Computed values

| compound | space group | method | calculated band gap Eg [eV] | expt. |
|---|---|---|---|---|
| Ca2 Mg1 P2 | Pmc2₁ | HSE | 1.99 | - |
| Lu3CN | C2/m | HSE | 0.00 | - |
| cubic double perovskite Rb₂NaBiF₆ | - | HSE | 6.36 | - |
| Li1 O4 Si1 Y1 | P2₁/c | r²SCAN | 5.87 | - |
| Al1 Lu1 N2 | R3̄m | HSEsol | 1.61 | - |
| AgNbF6 | P42/mcm | HSE | 4.72 | - |
| Li1 Rb1 Te1 | P6₃/mmc | HSE | 2.90 | - |
| anhydrite (CaSO₄) | Cmcm | DD-RSH-CAM | 10.83 | - |
| La2 Pb1 Rh2 Sn3 | Amm2 | r²SCAN | 0.00 | - |
| Al1 F6 Li3 | R3 | DD-r2SCANH | 15.12 | - |
| LuScCl3 | C2/m | HSEsol | 1.30 | - |
| Cr1 F6 Pd1 | P1̄ | r2SCAN+U+rVV10 | 0.79 | - |
| As2 Ba1 Be2 | P3̄m1 | HSE | 0.61 | - |
| alpha-NaFeO2-type KBiS₂ | - | DD-r2SCANH with spin-orbit coupling | 1.83 | optical gap 1.55 eV (at room temperature, by diffuse reflectance, on a powder) |
| α-SnTe | - | HSE | 0.29 | SnTe (NaCl type, Fm-3m): band gap 0.18 eV (at L) |
| K1 Sb3 Zn4 | P4/mmm | r2SCAN+rVV10 | 0.00 | - |
| Ag1 Ce1 Mg1 | P6̄2m | GGA-PBE | 0.00 | - |
| O4 Tc1 Tl1 | I4₁/a | DD-r2SCANH with spin-orbit coupling | 4.01 | - |
| Au1 Yb1 | Cmcm | r²SCAN | 0.00 | - |
| F4 Rb2 Yb1 | Cmce | HSE | 0.77 | - |
| perovskite NaMgH₃ | - | HSE | 4.53 | - |
| zircon-type LuPO4 | I41/amd | DD-r2SCANH with spin-orbit coupling | 9.86 | band gap 8.3 eV |
| Cs2 Fe1 Li2 O4 | C2/m | r²SCAN | 1.30 | - |
| Co2 Mg4 O8 Pt1 | I4/mmm | r2SCAN+U | 2.64 | - |
| Bi1 C2 Na1 O6 | R32 | HSE | 5.10 | - |
| Ag2 Br4 Hg1 | Cmmm | HSE | 1.78 | - |
| Li1 Mo1 Se2 | P1̄ | HSE | 1.30 | - |
| Lu2 Se3 | Pbcn | HSE | 2.55 | - |
| Ca1 F3 K1 | P4/mmm | r²SCAN | 6.16 | Ca1 F3 K1 (Pnma): band gap 10.86 eV |
| Be1 Cr2 O7 | I4̄ | r2SCAN+U | 2.78 | - |
| ordered Ba₀.₅Ca₀.₅CO₃ | C2 | HSE | 6.49 | - |
| MnTcCl5 | C2/m | r2SCAN+U+rVV10 | 0.83 | - |